Calculated properties

[EAM (force field)] Ag4CuAl5 (space group P-6m2, #187) (remark: doubtful: it relaxed to a cell whose proportions differ from the given one's by over 8%): cell volume per atom = 16.3 Å3/atom
[rVV10] MoSeTe, atomically thin sheet, on the lattice of HfSeTe (remark: doubtful): E_vac − EF = 5.14 eV
[LDA] HfTaNb2N4 (space group P2/m), at 2.5 GPa: cell length a = 5.346 angstrom, unit-cell parameter b = 3.100 angstrom, length of lattice vector c = 5.348 angstrom, crystal density = 11.96 g/cc, mean nearest-neighbor separation = 2.171 angstrom, shortest center-to-vertex distance in the N coordination polyhedron = 2.157 angstrom
[PBEsol] Sc2GaAlO6 (space group R3, #146) (remark: without LO-TO splitting): ω_max(Γ) = 674 cm^-1
[HSE06@PBE] PtBrCl (space group Cc), +1.5% biaxial strain in the (010) plane, other dimensions held: calculated band-gap energy = 2.01 eV
[PBE] GeHf2O6 (space group C2), +3.6% biaxial strain in the (100) plane: total energy per atom referenced to zero strain = 7.283 meV per atom, average of the two in-plane principal stresses (tension taken as positive) = 2.157 GPa
[r²SCAN] zinc-blende tantalum carbide: DOS near EF (about ±0.2 eV) = 0.321 states/eV per atom, mean Fermi velocity ⟨vF⟩ = 7.577 10⁵ m/s
[r²SCAN] CoNi4Al5 (space group P4/mmm, #123): calculated band-gap energy = 0.00 eV
[PET-OMAD-S+D3(BJ) (machine-learned potential)] WMo3S6Se2 (space group P3m1, #156), +3% biaxial strain in the (0001) plane: cell volume per atom = 17.7 Å3/atom
[PBEsol] HfZr2NbN4 (space group Cmmm), +0.75% biaxial strain in the (001) plane: cell volume per atom = 11.5 Å3/atom
[PET-OMAD-S (machine-learned potential)] PbSn (space group P4/mmm, #123): ΔHf = 0.10 eV/atom
[LDA] CdZn3S3Se (space group Cm): orientationally averaged effective hole mass (harmonic average) = 0.310 m_0
[PBE] lead hafnate (space group P4mm, #99): cell length a = 4.163 angstrom, length of lattice vector c = 4.238 angstrom, crystal density = 9.807 g/cc, mean nearest-neighbor separation = 2.161 angstrom
[LDA] Mg4Zn3O7 (space group Cm, #8), -1.5% uniaxial strain along [001]: orientationally averaged effective hole mass (harmonic average) = 1.335 m_0
[PBEsol] Ni4GeSi3 (space group P21), -4.5% biaxial strain in the (001) plane: cell volume per atom = 11.8 Å3/atom
[TPSS] zirconium nitride (space group P63/mmc, #194): cell volume per atom = 14.2 Å3/atom [measured: ZrN (Fm-3m): volume = 11.99 Å³/atom (diffraction)]
[PBE+D3(BJ)] MoReS3Se (space group P3m1, #156), -1.5% uniaxial strain along [1-100]: cell length a = 3.103 angstrom, length of lattice vector c = 12.40 angstrom, crystal density = 7.280 g/cc, mean nearest-neighbor separation = 2.409 angstrom, shortest center-to-vertex distance in the Re coordination polyhedron = 2.356 angstrom, longest Re–neighbour distance in the first coordination sphere = 2.589 angstrom
[PBE] YScTa2O8 (space group C2, #5), +1% biaxial strain in the (001) plane: longest O–neighbour distance in the first coordination sphere = 1.972 angstrom, strain along the (001) plane normal = -0.901 %
[PBE+SOC] Na2F (space group P-3m1, #164) (remark: without LO-TO splitting): ω_max(Γ) = 235 cm^-1
[LDA] ZrNbSiGe (space group Pmm2, #25), at 3 GPa: longest Ge–neighbour distance in the first coordination sphere = 3.273 angstrom, relative volume variation = -2.033 %
[HSEsol] MoVP2I2 (space group P-6m2, #187), at 1.5 GPa: highest spin moment of any atom = 1.723 Bohr magnetons
[PBEsol] ScPb2TaO6 (space group Pmm2, #25), -1% biaxial strain in the (001) plane (remark: doubtful): orientationally averaged effective hole mass (harmonic average) = 0.550 m_0
[r²SCAN] Ag4CuPdIn2 (space group Pmm2, #25): ΔHf = -0.11 eV/atom
[PBEsol] LuFe6Ge3Si3 (space group P-6m2, #187), +1.6% uniaxial strain along [0001]: DOS near EF (about ±0.4 eV) = 0.792 states/eV per atom, spin polarization P close to the Fermi level = -42.81 %, highest spin moment of any atom = 1.298 Bohr magnetons, uniaxial stress σ (positive in tension) = 4.565 GPa
[PBEsol] SnGeTe2 (space group Cm, #8), -1.5% biaxial strain in the (100) plane, other dimensions held (remark: doubtful: the gap is so narrow that the bands may be crossed or inverted): calculated minimum direct band gap = 0.097 eV
[rev-vdW-DF2] Mn2PBr (space group R3m), at 3 GPa: mean Fermi velocity ⟨vF⟩ = 2.143 10⁵ m/s, highest spin moment of any atom = 3.317 Bohr magnetons
[MACE-MPA-0+D3(BJ) (machine-learned potential)] wurtzite cadmium sulfide, +3% uniaxial strain along [11-20], other dimensions held (remark: without LO-TO splitting): ω_max(Γ) = 277 cm^-1 [measured: CdS (F-43m): highest zone-centre phonon = 246 cm⁻¹ (film, 4.1 nm, 100 K, in situ resonant Raman)]
[PBEsol] Ni2GeSi (space group Pmn21, #31), +1% biaxial strain in the (001) plane: DOS near EF (about ±0.2 eV) = 0.260 states/eV per atom, average of the two in-plane principal stresses (tension taken as positive) = 2.735 GPa
[HSEsol] Hf8O13 (space group R-3, #148), on the lattice of Ti8O13: calculated minimum direct band gap = 0.724 eV
[LDA] HgZnSe2 (space group R3m): cell volume per atom = 24.8 Å3/atom
[r²SCAN] Re2MoO9 (space group P4/mmm, #123), +2.4% biaxial strain in the (001) plane: calculated band-gap energy = 0.00 eV
[PBEsol] Y3Si6N11 (space group P4bm, #100), +1.5% biaxial strain in the (001) plane: calculated band-gap energy = 2.96 eV